Simulation summary

- rhombohedral Cd3GeI8 [#166]: r2SCAN+rVV10 hole mass (harmonic mean over directions) 1.070 m_e, highest zone-centre vibration of the computed cell 152.7 cm⁻¹, energy of mixing from GeI2 and CdI2 in the R-3m structure 3.558 meV/atom
- triclinic ordered TiSnTe0.5S1.5Se2 [#1]: optB86b-vdW mean electron mass 0.65 electron masses
- 4H-SnS2 [P63mc], +2% biaxial strain in the (0001) plane, other dimensions held: DD-r2SCANH theoretical band gap 2.2 eV [experimental value: unstrained SnS2 (4-layer polytype, P63mc): band gap 2.22 eV (optical absorption)]
- Ti3Ag [P4/mmm]: hybrid DFT (HSE06) volume 17 Å³ per atom [experimental value: volume 17.31 Å³/atom (diffraction)]
- tetragonal SrCr2C2 [#139], (001)-plane biaxial strain: -1%: hybrid DFT (HSE06) density of states within about 0.2 eV of the Fermi level 0.228 states/eV per atom, spin polarisation near the Fermi level -0.90 %, largest spin moment on one atom 2.263 μB
- tetragonal AgCu2AuSn2 [#107], +3.6% shear deformation between [110] and [001]: DFT (r2SCAN) (remark: without LO-TO splitting) top optical phonon 175 cm⁻¹
- La2Ni2ON3 [Fmmm]: r2SCAN+rVV10 volume 13 Å³ per atom
- trigonal SrSnV2O8 [#164], (11-20)-plane biaxial strain: -1.5%: MACE-MPA-0 (machine-learned potential) energy relative to the unstrained cell 2.776 meV/atom, mean in-plane stress, positive in tension -1.822 GPa
- tetragonal Hf2GaSb3 [#115], at 1.5 gigapascals: PET-MAD-S 1.6 (machine-learned potential) lowest optical phonon at the zone centre (negative if imaginary) 70.08 cm⁻¹
- Cd2MgS2Te [Imm2]: DFT (PBEsol) energy of formation -0.7 eV per atom
- monoclinic PbBiO2F [#11], uniaxial strain ε = +1.5% along [001]: DFT (PBEsol) lowest optical phonon at the zone centre (negative if imaginary) 56.87 cm⁻¹, mean electronic relative permittivity 5.055, long-wavelength refractive index (mean over directions) 2.248
- rhombohedral ordered Hg0.25Mg0.75S0.75Se0.25 [#160]: DFT (PBEsol) theoretical band gap 1.1 eV
- tetragonal PtZnAg2 [#99]: DFT (r2SCAN) theoretical band gap 0.0 eV
- ScRhZnAu [Pmmm]: PBEsol+DMFT largest lasting moment of a d shell in the paramagnet 0.014 μB, largest instantaneous moment of a d shell 1.129 μB, mass enhancement of the quasiparticles 1.025
- tetragonal BeAg2TiSe4 [#82]: DFT (r2SCAN) mean electron mass 1.10 electron masses
- trigonal Au3Ga3S3Te2Se [#157]: HSEsol+SOC theoretical band gap 0.0 eV